DFT results

GeS2-II / PBE+D3(BJ) / lattice constant a 5.431 Å / lattice constant c 9.321 Å / density 3.304 g/cm³ / mean distance to the nearest neighbour 2.244 Å / shortest distance from Ge to another atom 2.244 Å [measured: a = 5.48, c = 9.143 Å (diffraction); GeS2 (orthorhombic, Fdd2): density = 2.94 g/cm³ (287 K)]